With r2SCAN, we obtain for the (110) face of Li3AuCdAlAs3 [#20] a surface energy of 0.56 J/m².
Calculations on ThNi2Sn2 [#129] with r2SCAN+rVV10 yield an intraband plasma frequency maximised over crystal directions of 4.43 eV and a difference between the maximum and minimum plasma frequencies of 0.68 eV.
Calculations on MgGe3Se4 [R3] with B3LYP yield an ε(0) of 16.9.
Calculations on the (102) face of CdZn3Se4 [#121] with r2SCAN+rVV10 yield a surface energy of 0.52 J/m².
With HSE06, we obtain for Ba5SrTe2O12 [#2] a calculated VBM–CBM gap of 5.17 eV.
With r2SCAN, we obtain for SrLaFeMoO6 [P21] a largest local moment of 3.67 μ_B, a saturation magnetic polarisation Js of 0.28 T, an absolute spin polarisation at the Fermi level of 100 % and an energetic preference for ferromagnetism over the lowest-lying alternative ordering of 8 meV per magnetic atom.
Calculations on Sn2Sb [#164] with r2SCAN+rVV10 yield a ρ_calc of 6.96 g cm⁻³, a decomposition energy (negative if stable) of 48 meV per atom, an atomisation energy per atom of 3.20 eV atom⁻¹ and a DOS(EF) of 0.51 per eV per atom.
Calculations on pyrite-type GeN2 [#205] with HSE06 yield a calculated VBM–CBM gap of 3.86 eV.
With r2SCAN, we obtain for HgAl2SiSb4 [I-4] a ρ_calc of 5.35 g cm⁻³, a decomposition energy (negative if stable) of 81 meV per atom and an atomisation energy per atom of 2.87 eV atom⁻¹.
With r2SCAN, we obtain for ZnSc6N4 [#139] an electron-phonon resistivity at 300 K of 30.8 μΩ·cm.
With r2SCAN+rVV10, we obtain for HgTe5 [#154] a calculated VBM–CBM gap of 0.97 eV.
With r2SCAN, we obtain for the (-231) surface of Ca6Ta7N14 [P-1] a work function of 2.05 eV.
Calculations on HgTi2O5 [#2] with r2SCANh yield an ε(0) of 20.5.
In the lab, Fe2O3 (R-3c) shows a Young's modulus of 228 GPa (298 K). In the lab, Fe2O3 (hematite, R-3c) shows a shear modulus of 91 GPa (298 K). With r2SCAN+U, we obtain for Fe2O3 [#141] a shear modulus of 61 GPa and a Young modulus of 163 GPa.
Calculations on the (101) face of CdAl2O4 [#62] with r2SCAN yield a surface energy of 1.56 J/m².
Calculations on the (10-1) face of LiBe5NOF12 [#1] with r2SCAN+rVV10 yield a surface energy of 0.40 J/m².